| Compound | Space group | Method | Volume [Å^3/atom] | measured |
|---|---|---|---|---|
| Ni₂Cu₃ | Immm | PET-OMat-S (machine-learned potential) | 11.3 | - |
| AlSb | - | DFT-PBE | 30.1 | volume 28.86 Å³/atom (diffraction) |
| ordered Si₀.₇₅Ge₀.₂₅ | P3m1 | DFT-r2SCAN | 20.7 | - |
| NbWCN | P3m1 | DFT-PBEsol | 10.5 | - |
| β-SbO2 | C2/c | DFT-PBEsol | 12.8 | volume 12.66 Å³/atom (diffraction) |
| B3 BeSe | - | DFT-PBE | 17.4 | - |
| EuGe2-type CaSi₂ | - | DFT-PBE | 21.5 | volume 22.25 Å³/atom (diffraction) |
| PdNi2 | Immm | MEAM (force field) | 12.4 | - |
| Au₂PbPSb | Amm2 | DFT-PBEsol | 25.2 | - |
| YVRu₂ | P4/mmm | DFT-PBEsol | 15.9 | - |
| Hf2Au3In3 | P-4m2 | DFT-PBE | 20.3 | - |
| GaAlO₃ | R3c | DFT-PBE | 9.4 | - |
| Ba₆N₂AsP | Fm3̄m | DFT-PBEsol | 30.3 | - |
| TaNbAs2O10 | Pmc21 | DFT-PBE | 16.3 | - |
| Hf₂TiWSi₈ | C222 | DFT-PBE | 15.0 | - |
| WMo | Imma | DFT-PBEsol | 15.5 | - |
| AlTaO₄ | I4₁md | DFT-r2SCAN | 10.3 | AlTaO4 (C2/m): volume 11.73 Å³/atom (diffraction) |
| PtF₄ | Fdd2 | DFT-PBEsol | 12.8 | volume 12.71 Å³/atom (293 K, diffraction) |
| 2H-WS₂ | P6₃/mmc | DFT (LDA) | 17.0 | volume 17.68 Å³/atom (diffraction) |
| ordered Ge₀.₅Si₀.₅O₂ | P4̄2₁m | rigid-ion Morse (force field) | 8.9 | - |
| Mn₃FeTe₄ | P3̄m1 | DFT-PBEsol | 19.8 | - |
| ordered SnSe₀.₂₅S₁.₇₅ | P3m1 | PBE+D3(BJ) | 22.9 | - |
| ordered CdTe₀.₇₅S₀.₂₅ | P4̄3m | RPBE+D3 | 32.6 | - |
| AlInO₃ | R3c | SevenNet-l3i5+D3(BJ) (machine-learned potential) | 10.3 | - |